First-principles data

| Crystal | Space group | Case | Functional | Remark | Result | expt. |
|---|---|---|---|---|---|---|
| LiMoP2O8 | P3 | - | WC | - | magnetic moment 0.1 μB per atom | - |
| Ni$_{4}$TiSiO$_{8}$ | F$\bar{4}$3m, No. 216 | under uniaxial strain of +1.6% in the [001] direction | GGA-PBE | - | largest spin moment on one atom 1.542 μB | - |
| perovskite RbMnF$_{3}$ | - | +2% (001) biaxial strain | PBE+U | - | magnetic moment 0.0 μB per atom | - |
| rock-salt AgCl | Fm-3m | -0.8% uniaxial strain along [001] | LDA | - | mean electronic relative permittivity 5.390; long-wavelength refractive index (mean over directions) 2.322; birefringence (extraordinary less ordinary index) 0.019 | unstrained AgCl (Fm-3m): electronic permittivity 4; unstrained AgCl (face centered cubic, Fm-3m): refractive index 2.07 (at 600 nm) |
| PrMn$_{3}$C$_{2}$ | P6/mmm, No. 191 | - | LAK | doubtful | density of states within about 0.2 eV of the Fermi level 0.552 states/eV per atom; spin polarisation near the Fermi level 6.29 %; largest spin moment on one atom 2.242 μB | - |
| Cd$_{5}$S$_{3}$Se$_{2}$ | Cm, No. 8 | +3% biaxial strain parallel to (001), zero out-of-plane strain | GGA-PBE | - | hole mass (harmonic mean over directions) 0.217 m_e; energy relative to the unstrained cell 15.88 meV/atom; mean in-plane stress, positive in tension 2.899 GPa | - |
| CaGa2 | P63/mmc | -1% biaxial strain in the (0001) plane | r²SCAN | without LO-TO splitting | highest zone-center phonon 241 cm⁻¹ | - |
| In$_{3}$AlP$_{3}$As | P3m1, No. 156 | - | HSE | - | calculated smallest direct gap 1.412 eV | - |
| MgCoO$_{2}$ | Cm, No. 8 | +1% (100) biaxial strain | r²SCAN+rVV10 | - | largest spin moment on one atom 2.560 μB | - |
| β-SnSe | - | - | LDA | doubtful: the gap is so narrow that the bands may be crossed or inverted | calculated band gap 0.1 eV | SnSe (phase not stated): band gap 0.9 eV (indirect, bulk) |
| BaSr$_{2}$Sn$_{3}$O$_{9}$ | P4/mmm, No. 123 | - | GGA-PBE | - | formation energy -2.0 eV per atom | - |
| Fe$_{5}$Pt$_{3}$ | Im$\bar{3}$m, No. 229 | - | GGA-PBE | - | volume 14 Å³ per atom | - |
| AuAlSe$_{2}$ | Pmn2$_{1}$, No. 31 | - | LDA | - | electron effective mass 0.26 electron masses | - |
| Ta$_{2}$Nb$_{2}$CN$_{3}$ | I4/mmm, No. 139 | under 10 GPa pressure | LDA | - | volume 10 Å³ per atom | - |
| Cd$_{3}$HgZnS$_{5}$ | Cm, No. 8 | - | r²SCAN | without LO-TO splitting | highest zone-center phonon 308 cm⁻¹ | - |
| Pt$_{2}$GeSi | P2$_{1}$/m, No. 11 | - | GGA-PBEsol | - | volume 16 Å³ per atom | - |